Simulation summary

| compound | symmetry | theory | calculated band gap [eV] | expt. |
|---|---|---|---|---|
| tetragonal C2NbZr | P4/mmm, no. 123 | PBE | 0.00 | - |
| rock-salt AgCl | Fm-3m | PBE | 0.92 | band gap 3.0 eV |